DFT results

Formula  Space group  System  Theory  Remark  Result  lab value
AgAl₅  C2/m  -  DFT (PBEsol)  -  volume 16.3 Å³/atom  -
Y2GeS  R-3m  -  DFT (PBEsol)  without LO-TO splitting  highest zone-center phonon frequency 256 cm-1  -
CaCd₃ZnTe₅  R3m  -  PET-OMat-S (machine-learned potential)  -  formation energy -0.63 eV/atom  -
La₂InGe₃Al₄  Amm2  -  DFT (r2SCAN)  without LO-TO splitting  highest zone-center phonon frequency 305 cm-1  -
InGaAlN₃  Pmm2  -  PET-OMat-S (machine-learned potential)  -  bulk modulus 155 GPa  -
CsK₄Cl₅  Immm  -  DFT (PBEsol)  doubtful  hole mass (harmonic mean over directions) 1.224 m_e  -
AlB₂N₃  Cm  -  PBEsol on HSE06 bands+SOC  -  electron mobility at 300 K (mean over directions) 97.17 cm²/(V s); electron mobility at 300 K (in the strained plane, on average) 103.7 cm²/(V s); electron mobility at 300 K (normal to the strained plane) 84.21 cm²/(V s)  -
AlBP₂  P3m1  +2% axial strain in the [112̄0] direction  DFT (r2SCAN)  -  lattice constant a 3.515 Å; lattice constant c 5.974 Å; density 2.561 g/cm³; mean distance to the nearest neighbour 2.086 Å; shortest distance from Al to its first shell of neighbours 2.265 Å; longest distance from Al to its first shell of neighbours 2.374 Å  -
CdSiF₆  R3̄  (101̄0) plane strained biaxially by -2%  DFT (r2SCAN)  -  volume 12.0 Å³/atom  -
MgCu2ZnGa2  P-3m1  -  hybrid DFT (HSE06)  -  calculated band gap 0.00 eV  -
InBrCl2  P1  -  HSE06+D3  -  lattice constant a 6.539 Å; lattice constant b 6.661 Å; lattice constant c 6.549 Å; density 3.751 g/cm³; mean distance to the nearest neighbour 2.566 Å  -
C3BrN  P21/m  at 1 GPa  rVV10  -  lowest optical phonon at the zone centre (negative if imaginary) 46.68 cm⁻¹  -
SiTe  Cmc2₁  -  HISS  -  calculated band gap 1.22 eV  SiTe (amorphous): optical gap 1.24 eV (mobility edge to mobility edge transition, pump-probe reflectivity)
Heusler-type Mn₃Si  -  -1.2% axial strain in the [001] direction  hybrid DFT (HSE06)  -  calculated band gap 0.00 eV  unstrained Mn3Si (Fm-3m): band gap 0 eV (a metal, no gap)
SnIn₄S₇  P3̄m1  -  rVV10  -  shear modulus (Hill average) 18.12 GPa; Young's modulus (Hill average) 47.65 GPa; elastic constant C11 93.56 GPa; elastic constant C12 45.96 GPa; elastic constant C13 23.61 GPa; elastic constant C33 46.76 GPa  -
CdHg₃TeSe₃  Cm  -  DFT (r2SCAN)  -  highest zone-centre vibration of the computed cell 178.1 cm⁻¹; energy of mixing from CdHg3Se4 and CdHg3Te4 in the I-42m structure 6.131 meV/atom  -